CoP2 (P21/c), (100) surface, 10.1 Å film by PBE => surface energy per unit area 1.16 J m-2
6R-tantalum(IV) sulfide, Se_S (site 4 of 4), 1 out of 16 by optB88-vdW => electronic density of states near the Fermi level (within about 0.4 eV) 0.497 states/eV per atom
Ta2NbWO6 (Cm) by revTPSS => calculated bandgap energy 0.00 eV
HZO (P21), (100) face, 15.1 Å slab by HSE06@PBE => E_vac − E_VBM 8.42 eV
AlGa3N4 (P3m1), Cd_Al, doped at 1 in 4, biaxially strained by +3% in the (0001) plane by PBEsol => unit-cell edge length a 3.260 Å, unit-cell edge length c 10.27 Å, mean dopant–neighbour distance over the 4 closest atoms 2.175 Å, volumetric strain based on volume per atom 1.368 %
AlBN2 (Cm) by PBEsol => V/N 8.0 Å³/atom
AlGaPSb, (11-20) film, ≈8-Å-thick layer with the outermost Sb substituted by N, indices in the ordered crystal's lattice basis by PBE => E_vac − E_VBM 5.24 eV
Pb6S5Se (C2/m), (100) face, 12.6 Å slab by HSE06@PBE => electron affinity 3.36 eV
Si2C (Fd-3m), (001) surface, 6.1 Å film by non-SCC DFTB (tight binding) => surface energy per unit area 0.47 J m-2
SnSiO4 (C2221), (110) surface, 10.2 Å film by PBEsol => E_vac − E_VBM 8.38 eV
HfO2 (Pbca), (001) surface, 10.1 Å film by r2SCAN => surface energy per unit area 1.97 J m-2
Ta3Ge5Si (C2), (001) surface, 20.3 Å film by PBE => calculated bandgap energy 0.00 eV
Ti3ZrSi4 (Pmmm) by PBEsol => V/N 15.0 Å³/atom
alpha-PbF2 (Pnma) by PBEsol => unit-cell edge length a 6.392 Å, unit cell dimension b 3.857 Å, unit-cell edge length c 7.644 Å; vs experiment: a = 6.427, b = 3.891, c = 7.636 Å (diffraction, on the paper's own axes)
cubic K2PtBr6 (Fm-3m) by HSE06@PBE => calculated Eg (direct) 2.111 eV
face-centered cubic ruthenium metal by PBEsol => electronic density of states near the Fermi level (within about 0.4 eV) 1.026 states/eV per atom